Simulation summary

Task: estimate the r²SCAN result for Ba3 Ge1 Se4 (P4/mmm) (lattice fixed to that of Ba$_3$GeS$_4$).
Answer: hole effective mass (harmonic mean over directions) 0.276 m_e and median of the optical transition energies 3.855 eV

Q: What does PET-OMat-S (machine-learned potential) give for As4 Ba1 Ca1 Mn4 (Pm) (+1% equibiaxial strain in (001))?
A: The average volume per atom is 20.6 Å3/atom.

Q: What does GGA-PBEsol give for elpasolite Cs$_2$KGaF$_6$ (under uniaxial strain of +1% in the [001] direction)?
A: The effective mass of electrons is 0.48 m_e.

Task: estimate the r²SCAN result for Co1 Fe14 Ga1 (Cmmm).
Answer: electronic density of states near the Fermi level (within about 0.4 eV) 0.512 states/eV per atom, spin polarization near E$_F$ -36.26 % and maximum local spin moment 2.622 μ_B

Q: What does MS1 give for Gd1 Li1 S2 (R$\bar{3}$m)?
A: The total magnetic moment per atom is 1.75 μ_B/atom.

Q: What does MACE-MPA-0 (machine-learned potential) give for Co6 In1 O8 (Fm$\bar{3}$m)?
A: The frequency of the lowest Γ-point optical mode (negative values denote imaginary frequencies) is -272.0 1/cm.

Task: estimate the r²SCAN result for Ga5 In1 P2 Sb4 (P3m1) (at p = 3 GPa).
Answer: average volume per atom 25.6 Å3/atom

Task: estimate the r²SCAN result for ScPb2TaO6 (P21/c).
Answer: effective mass of electrons 0.36 m_e

Q: What does GGA-PBEsol give for In1 Y2 Zn2 (P4/mbm)?
A: The ΔH$_f$ is -0.47 eV/atom.

Task: estimate the mBEEF result for MgAgScSe3 (Cm).
Answer: average volume per atom 27.7 Å3/atom

Q: What does PBE0 give for Br4 C6 O6 Ru2 (C2/m) (at p = 4 GPa)?
A: The calculated VBM–CBM gap is 4.15 eV.

Q: What does v2-sregTM give for Cu1 Ir1 Ru1 Zn1 (F$\bar{4}$3m)?
A: The calculated VBM–CBM gap is 0.00 eV.

Task: estimate the WC result for K4AuI2Cl (P2/m).
Answer: calculated VBM–CBM gap 3.31 eV

In the lab, unstrained FeAl (Pm-3m) shows an ordered moment of 0 μB (for Fe).
Q: What does r2SCAN+SOC give for CsCl-type iron monoaluminide (under uniaxial strain of +2% in the [110] direction, other dimensions fixed) (remark: doubtful: the run may have ended in a false, metastable or unconverged electronic or spin state)?
A: The electronic density of states near the Fermi level (within about 0.2 eV) is 1.118 states/eV per atom, the maximum local spin moment is 1.876 μ_B and the highest atom-resolved orbital moment m$_L$ in absolute value is 0.067 μ_B.

Q: What does LAK give for Bi4Ti3O12 (I4/mmm) (at 7.5 GPa)?
A: The median of the optical transition energies is 6.449 eV.

Task: estimate the MACE-MPA-0 (machine-learned potential) result for Co4 Fe1 Pt1 (Pmm2).
Answer: ΔH$_f$ -0.03 eV/atom